Computed values

At the MACE-MPA-0 (machine-learned potential) level, ScMn4Al8 (I4/mmm) (+1% uniaxial strain along [100]) shows an average volume per atom of 15 A^3/atom. Measurements on unstrained ScMn4Al8 (I4/mmm) find a volume of 14.99 Å³/atom (diffraction).
At the PET-MAD-S 1.6 (machine-learned potential) level, BaCd2S3 (Cmmm) shows an average volume per atom of 28 A^3/atom.
At the Stillinger-Weber (force field) level, Cd<sub>2</sub>HgS<sub>5</sub>Zn<sub>2</sub> (Cm) shows an average volume per atom of 23 A^3/atom.
According to PBE+D3(BJ), Pt<sub>3</sub>S<sub>2</sub>Se<sub>4</sub> (C2/m) (C2/m order with 50% unlike pairs) has an average volume per atom of 19 A^3/atom.